SevenNet-0 (machine-learned potential) gives Li₂CdI₄ in P4̄2m (+2.4% biaxial strain in the (001) plane) a volume of 39 Å^3/atom.
HSE06+D3(BJ) predicts that SbS2 in C2/m (-1% biaxial strain in the (001) plane) has a volume of 21 Å^3/atom.
PBEsol gives YAlO₃ in R3̄c (+1.2% biaxial strain in the (0001) plane) a volume of 10 Å^3/atom. Experiment gives unstrained YAlO3 (P63/mmc) a volume of 12.34 Å³/atom (diffraction).
PET-OMAD-S+D3(BJ) (machine-learned potential) predicts that CsRbIn2Cl6 in Cm has a volume of 33 Å^3/atom.